hexagonal Rh6MgAs4 in #187
functional: r²SCAN
volume: 15.2 Å³ per atom
expt.: volume 15.03 Å³/atom (diffraction)

SrInYO4 in #62, configurationally random alloy
functional: r²SCAN
volume: 14.0 Å³ per atom

SrNb0.25Ge0.75O3 in Pm-3m, random alloy
functional: r²SCAN
volume: 12.0 Å³ per atom

trigonal PdSrBa in #156
functional: r²SCAN+rVV10
volume: 41.9 Å³ per atom

Sb1.267Bi0.733Te3 in #166, configurationally random alloy
functional: r²SCAN+rVV10
volume: 33.6 Å³ per atom

PbZrO3 in Amm2
functional: r²SCAN
volume: 14.7 Å³ per atom
expt.: volume 14.36 Å³/atom (diffraction)

BaCuF4 in Cmc21
functional: r²SCAN
volume: 14.4 Å³ per atom
expt.: volume 14.46 Å³/atom (diffraction)

IrSbTe0.75S0.25 in #198, configurationally random alloy
functional: r²SCAN
volume: 21.5 Å³ per atom

rhombohedral RhBa2Ge in #160
functional: r²SCAN+rVV10
volume: 36.1 Å³ per atom

monoclinic CrPS4 in #12
functional: r²SCAN+rVV10
volume: 18.2 Å³ per atom
expt.: CrPS4 (C2): volume 20.16 Å³/atom (diffraction)

Cu0.25Ag1.75ZnSiS4 in #7, configurationally random alloy
functional: r²SCAN
volume: 20.4 Å³ per atom

Bi0.875Sc0.125VO4 in #141, configurationally random alloy
functional: r²SCAN
volume: 14.0 Å³ per atom

L-Mg2NF
functional: r²SCAN
volume: 10.9 Å³ per atom
expt.: volume 11.00 Å³/atom (diffraction)

ReO3-type WO3
functional: r²SCAN
volume: 13.7 Å³ per atom
expt.: WO3 (P21/c): volume 13.22 Å³/atom (diffraction)

Zn0.875Mg0.125Al2O4 in Fd-3m, random alloy
functional: r²SCAN
volume: 9.4 Å³ per atom

LuNi0.25Cr0.75O3 in Pnma, random alloy
functional: r²SCAN+U
volume: 10.6 Å³ per atom

A-site-ordered perovskite Fe4Cu3YO12
functional: r²SCAN+U
volume: 10.0 Å³ per atom
expt.: volume 9.76 Å³/atom (300 K, diffraction)

SrV3O7 in Pmmn
functional: r²SCAN+U
volume: 13.6 Å³ per atom
expt.: volume 13.38 Å³/atom (150 K, diffraction)

tetragonal Ni4Ta5P4 in #87
functional: r²SCAN
volume: 13.2 Å³ per atom

Mo0.375Al0.625P in #216, configurationally random alloy
functional: r²SCAN
remark: The cell didn't keep the structure that is given, since its atoms lie 0.36 Å (rms) from their sites, so its values are those of a distorted form
volume: 19.9 Å³ per atom

SrSi0.5Ge0.5O3 in C2/c, random alloy
functional: r²SCAN
volume: 15.4 Å³ per atom

rhombohedral ZrNI in #166
functional: r²SCAN+rVV10
volume: 21.1 Å³ per atom

Y0.375La0.625VO4 in #141, configurationally random alloy
functional: r²SCAN
volume: 14.5 Å³ per atom

Hf0.25Ag0.75 in #194, configurationally random alloy
functional: r²SCAN
volume: 18.3 Å³ per atom